ZnCdSi2P3As (No. 1) / PBEsol / volume: 20.4 Å^3/atom
ScTiZn4Al2 (No. 123) / HSE06 / volume: 16.0 Å^3/atom
Pt2AuZn3 (No. 123) / OFR2 / volume: 14.5 Å^3/atom
BaSrPdGa (No. 160), under 2 GPa / HSE03 / volume: 33.8 Å^3/atom
K4STe (R-3m) / HSE06 / volume: 39.8 Å^3/atom
ScClI2 (No. 12) / HSE06+D3 / volume: 37.3 Å^3/atom
CaZrTeO6 (No. 149) / PBEsol / volume: 13.6 Å^3/atom
TiHfN2 (R-3m) / HSE06 / volume: 10.5 Å^3/atom
chalcopyrite Ga0.5Al0.5N, +2.4% (100) biaxial strain / r2SCAN / volume: 11.1 Å^3/atom
Li5AlO4 (No. 10) / SevenNet-l3i5 (machine-learned potential) / volume: 8.1 Å^3/atom; vs measured: Li5AlO4 (Pmmn): volume 9.35 Å³/atom (diffraction)
LiLuTe2 (No. 164) / AM05 / volume: 26.9 Å^3/atom
ScTaO4 (No. 15), -2.4% (001) biaxial strain / r2SCAN / volume: 10.7 Å^3/atom
CaAu2GeS4 (No. 23) / LDA (remark: doubtful: it relaxed to a cell whose proportions differ from the given one's by over 8%) / volume: 21.1 Å^3/atom
YNiAuZn (No. 160) / PBEsol / volume: 17.8 Å^3/atom
TiGaAl (P-6m2) / r2SCAN / volume: 15.6 Å^3/atom
SnTe (P63/mmc) / PBEsol / volume: 39.0 Å^3/atom; vs measured: SnTe (Fm-3m): volume 31.11 Å³/atom (diffraction)
Na2WO2F4 (No. 12) / r2SCAN / volume: 15.0 Å^3/atom; vs measured: Na2WO2F4 (Pbcn): volume 13.99 Å³/atom (diffraction)
Lu2InS (No. 166) / HSE06 / volume: 23.3 Å^3/atom
MnRh2Al (Fm-3m) / optB88-vdW / volume: 13.8 Å^3/atom
Ti6Zn2AlIn3 (I4mm) / PET-OMAD-S (machine-learned potential) / volume: 16.8 Å^3/atom
Ti2GaB3 (No. 44) / r2SCAN+D3(BJ) / volume: 10.2 Å^3/atom
Na2Li2SSe (No. 99) / PET-OMat-S (machine-learned potential) / volume: 19.0 Å^3/atom
Nb6Mo3W (Amm2) / r2SCAN / volume: 17.0 Å^3/atom
Sr2MgSb2 (No. 36), uniaxial [001] strain of -2.4% / r2SCAN+SOC / volume: 33.9 Å^3/atom